Benchmark for monoclinic ilvaite CaFe3Si2O8(OH)

Density. Calculations give 4.03 g/cm³ with r²SCAN+U. Experiment gives 4.1 g/cm³ (ilvaite, specific gravity of mineral).

Volume. Calculations give 10.53 Å³/atom with r²SCAN+U. In the lab it is 10.42 Å³/atom (138 K, diffraction).